Calculated properties

| Crystal | Space group | System | Functional | Remark | Result | experiment |
|---|---|---|---|---|---|---|
| platinum ruthenium nickel silicide PtRuNiSi3 | Pm | - | r²SCAN | - | energy of formation -0.51 eV per atom | - |
| Nb6Ti7 | R-3m | - | PET-OMat-S (machine-learned potential) | - | shear modulus (Hill average) 36.82 GPa; Young's modulus (Hill average) 100.8 GPa; elastic constant C11 166.8 GPa; elastic constant C12 78.66 GPa; elastic constant C13 122.9 GPa; elastic constant C33 211.5 GPa | - |
| trigonal AgHg$_{2}$LaBi$_{2}$ | P-3m1 | - | GGA-PBEsol | - | volume 25.9 Å³ per atom | - |
| cubic YSn$_{3}$ | - | - | HSE12s | - | theoretical band gap 0.00 eV | - |
| triclinic InGa$_{3}$Al$_{2}$As$_{2}$Sb$_{4}$ | P1 | under uniaxial strain of -1% in the [010] direction | GGA-PBEsol | - | volume 27.5 Å³ per atom | - |
| C4H5N3Se5 | P-1 | - | rVV10 | - | hole mass (harmonic mean over directions) 1.247 m_e | - |
| orthorhombic WMoCo$_{3}$Al$_{3}$ | Pmm2 | - | GGA-PBEsol | doubtful: it relaxed to a cell whose proportions differ from the given one's by over 8% | volume 12.9 Å³ per atom | - |
| tetragonal BaCaSn$_{2}$O$_{6}$ | P4/mmm | - | MS2 | doubtful: it includes the strain energy of another functional's geometry | energy of formation -2.39 eV per atom | - |
| monoclinic SrCa$_{5}$Te$_{6}$ | C2/m | - | PET-MAD-S 1.6 (machine-learned potential) | without LO-TO splitting | top optical phonon 218 cm⁻¹ | - |
| monoclinic Al$_{5}$BN$_{5}$P | Cm | - | GGA-PBEsol | - | volume 10.9 Å³ per atom | - |
| HfMn2As2 | I4/mmm | +1% biaxial strain in the (110) plane, other dimensions held | MS1 | - | density of states within about 0.2 eV of the Fermi level 0.731 states/eV per atom | - |
| tetragonal Ti$_{5}$FeZn$_{4}$ | P4/mmm | - | GGA-PBEsol | - | bulk modulus 134 GPa | - |
| MgHgCd2Te4 | R3m | on the lattice of MgHgZn2Te4 | PBE0 | - | theoretical smallest direct gap 2.050 eV | - |
| tetragonal NbW | P4/mmm | - | r²SCAN | - | volume 16.8 Å³ per atom | - |
| monoclinic HfVSe$_{3}$Te | Pm | FM spin arrangement | HSEsol | - | theoretical band gap 0.00 eV | - |
| orthorhombic AlWTiHf$_{2}$N$_{5}$ | Imm2 | under uniaxial strain of +2% in the [010] direction, other dimensions fixed | HLE17 | - | density of states within about 0.2 eV of the Fermi level 0.446 states/eV per atom | - |
| orthorhombic VAu$_{2}$ | Cmcm | - | GGA-PBEsol | - | lattice constant a 8.417 Å; lattice constant b 4.779 Å; lattice constant c 4.778 Å; density 15.37 g/cm³; mean distance to the nearest neighbour 2.748 Å; shortest distance from Au to its first shell of neighbours 2.745 Å | a = 8.482, b = 4.81, c = 4.684 Å (diffraction, on the paper's own axes) |
| cubic Cs$_{2}$NpCl$_{6}$ | Fm-3m | - | MACE-MPA-0+D3(BJ) (machine-learned potential) | - | energy of formation -2.07 eV per atom | Cs2NpCl6 (P-3m1): formation enthalpy -1976 kJ/mol (298.15 K, selected value of the NEA critical review) |
| ZrRu3N4 | Cmmm | - | MACE-MPA-0 (machine-learned potential) | - | volume 10.5 Å³ per atom | - |
| tetragonal HgTa$_{2}$O$_{6}$ | P4$_{2}$/mnm | - | GGA-PBEsol | - | energy of formation -2.32 eV per atom | - |
| tetragonal SrMnSb$_{2}$ | P4/nmm | +0.75% (001) biaxial strain | HSE | - | net moment 0.00 μB per atom | - |
| Hg3S2Se | P63mc | +1% biaxial strain in the (0001) plane | LDA | - | energy relative to the unstrained cell 1.296 meV/atom; mean in-plane stress, positive in tension 0.816 GPa | - |
| tetragonal Ru$_{8}$Ag | I4/mmm | - | GGA-PBEsol | without LO-TO splitting | top optical phonon 266 cm⁻¹ | - |
| rhombohedral Sr$_{3}$Bi$_{2}$O$_{4}$Te$_{2}$ | R-3m | - | HSE06+D3(BJ) | - | elastic Debye temperature 247.1 K | - |
| cubic Cs$_{2}$TlAlCl$_{6}$ | Fm-3m | -1.5% (111) biaxial strain | DD-PBE0 | - | theoretical smallest direct gap 6.330 eV | - |
| tetragonal Mn$_{3}$Ag$_{2}$ | I4/mmm | - | r²SCAN | - | elastic constant C13 66.47 GPa; elastic constant C33 99.91 GPa; elastic constant C44 56.19 GPa; largest spin moment on one atom 4.035 μB; Poisson's ratio (Hill average) 0.311; longitudinal speed of sound in a polycrystal 4.111 km/s | - |
| cubic RuIr$_{3}$ | Pm-3m | lattice fixed to that of FeIr$_{3}$ | GGA-PBEsol | doubtful | mean Fermi velocity 7.146 10⁵ m/s | - |
| tetragonal NbCu$_{8}$ | I4/mmm | lattice fixed to that of NbRh$_{8}$ | GGA-PBEsol | - | reflectance at 589 nm 53.48 %; refractive index at 589 nm 3.948; extinction coefficient at 589 nm 3.076; refractive index at 193 nm 0.988; extinction coefficient at 193 nm 2.006 | - |
| trigonal Mn$_{3}$NbZn$_{8}$ | P3m1 | lattice fixed to that of Ti$_{3}$NbZn$_{8}$ | GGA-PBEsol | - | net moment 0.67 μB per atom | - |
| CuInTe2 | R3m | - | GGA-PBEsol | - | bulk modulus 49 GPa | CuInTe2 (I-42d): bulk modulus 45 GPa (at room temperature) |
| monoclinic Cd$_{2}$Ge$_{3}$O$_{8}$ | C2/m | - | HSE | - | volume 11.4 Å³ per atom | - |
| trigonal Cd$_{3}$Zn$_{3}$SSe$_{5}$ | P3m1 | - | GW (G0W0 from PBE) | - | theoretical band gap 1.58 eV | - |